Computed values

Compound & Symmetry & Case & measured & Functional & Remark & Result \\
\hline
AuCa2N & Fm-3m & - & - & LAK & - & formation enthalpy -0.3 eV atom⁻¹ \\
Al4SbP3 & P-43m & uniaxial [001] strain of +2% & - & GFN1-xTB (tight binding) & - & lowest zone-centre optic mode frequency (negative when imaginary) 75.45 cm-1 \\
Fe3PtB2 & Fmm2 & - & - & PET-OMat-S (machine-learned potential) & - & atomic volume 10 Å^3/atom \\
Sn2NiCo & Pnnm & - & - & DFT (PBE) & - & average DOS within approximately ±0.2 eV of the Fermi level 0.614 states/eV per atom \\
GaCl2 & Pnna & biaxial ε∥ = -1.5%, (001) plane & - & DFT (PBE) & doubtful & hole effective mass (harmonic mean over directions) 2.511 mₑ \\
Sn4Cu3Au4Pd & C2/m & uniaxial [010] strain of +0.8% & - & PET-OMAD-S (machine-learned potential) & - & atomic volume 18 Å^3/atom \\
Al6ZnSiN8 & Pm & biaxial ε∥ = +0.75%, (010) plane & - & PBE+D3 & - & theoretical E_gap 3.5 eV \\
Ga4Br7 & R-3m & biaxial ε∥ = -0.75%, (0001) plane & - & DFT (PBEsol) & - & hole effective mass (harmonic mean over directions) 1.956 mₑ; strain energy per atom 0.437 meV per atom; mean in-plane stress σ∥ (positive = tensile) -0.283 GPa \\
Ag2Al3 & P-3m1 & - & - & PET-OMat-S (machine-learned potential) & - & atomic volume 18 Å^3/atom \\
Ni4GeSi3 & Pm & applied [001]–[100] shear of +2.4% & - & DFT (PBEsol) & - & average DOS within approximately ±0.2 eV of the Fermi level 0.277 states/eV per atom; strain energy per atom 2.996 meV per atom; τ_shear 3.292 GPa \\
InGaP2 & Pmn21 & - & InGaP2 (alloy, F-43m): band gap = 1.9 eV (295 K) & HSE06@PBE & - & theoretical minimum direct energy gap 1.721 eV \\
La2GeSiO7 & Cm & - & - & WC & - & theoretical E_gap 4.2 eV \\